Simulation summary

With RPBE, we obtain for the AlFeMo(100) surface in I4mm, No. 107 (t_film = 4.2 Å) (remark: doubtful) a density of states within about 0.2 eV of the Fermi energy of 1.213 states/eV per atom.

With PBEsol, we obtain for Co2Ag2Si3Ge in Pm a density of states within about 0.4 eV of the Fermi energy of 0.402 states/eV per atom.

Calculations on Va_{Se}× in HfSSe in P-3m1, No. 164 (cell size N_atoms = 24) with r2SCAN+D3(BJ) yield an average outward breathing displacement of the defect's nearest neighbours of 0.050 Å and a largest atomic shift in the host crystal of 0.050 Å.

Calculations on the (110) surface of ZrSnS4 in Imma (7.6 Å film) with LDA yield a mean nearest-neighbour distance of 2.433 Å, a slab thickness between the outermost nuclei of 5.910 Å and a shortest nearest-neighbor distance of 2.392 Å.

With r2SCAN, we obtain for the PdNa2C2(11-20) surface in P-3m1, No. 164 (t_film = 4.5 Å) a calculated electronic band gap of 1.5 eV. As measured, bulk PdNa2C2 (P-3m1) has a smallest direct gap of 2.09 eV (powder, diffuse reflectance).

Calculations on Si_{Al} in AlGa2P2As in P3m1, No. 156 (1 out of 4) with r2SCAN (remark: doubtful) yield an energy of substitution of 2.0 eV.

With bond-order (force field), we obtain for the ordered CdSe0.4Te0.6(010) surface in Cm, No. 8 (t_film = 9.1 Å) a γ_surf of 0.6 J m-2.

With PBE, we obtain for ordered Ta0.5Nb0.5Te4 in P422, No. 89 a Debye temperature (elastic) of 187.5 K.